crystal; symmetry; system; method; remark; result; measured
Ge2 Ir1 Ni1 Pd2; P21/m; neutral iridium antisite on the palladium site (7-fold site), simulation box of 24 atoms; DFT (PBE); -; DOS near E_F (about ±0.4 eV) 0.475 states/eV per atom; -
Cu1 Mg6 Sb1; Amm2; indium dopant on a magnesium site (next to 10 Mg and 2 Sb), 2.08% In doping; r²SCAN+rVV10; -; DOS near E_F (about ±0.4 eV) 0.329 states/eV per atom; -
NiCuZn2; Pmmm; (110) surface, 4.2 Å film; DFT (PBEsol); -; γ_surf 1.4 J/m^2; -
In6 P5 Sb1; P1; -; PBE0+D4; doubtful: the step to a band edge, which was taken from another method's bands, may not hold here; "calculated maximum bandgap in the neighbourhood of the Fermi energy 1.189 eV; calculated E_LUMO − E_HOMO 1.189 eV"; In6 P5 Sb1 (alloy, F-43m): band gap = 1.03 eV (film, 10 K, fit to optical absorption spectrum)
(11-20)-oriented Al1 B1 N2 surface; P3m1; 4.3 Å thin film; hybrid DFT (HSE06); -; ionization potential (IP) 5.7 eV; -
(100)-oriented Fe2 Si2 Zr1 surface; I4/mmm; 5.7 Å thin film; DFT-LDA; doubtful: it includes the strain energy of another functional's geometry; γ_surf 3.1 J/m^2; -
ordered NiCl1.5Br0.5; C2/m; 2D slab, 1-layer-thick film; rev-vdW-DF2; -; "hole effective mass (harmonic mean over directions) 0.828 mₑ; largest atomic spin magnetic moment 1.425 μ_B"; -
Ga2 S2 Te1; I41md; -; DFT-LDA; -; "calculated maximum bandgap in the neighbourhood of the Fermi energy 1.909 eV; calculated E_LUMO − E_HOMO 1.909 eV"; -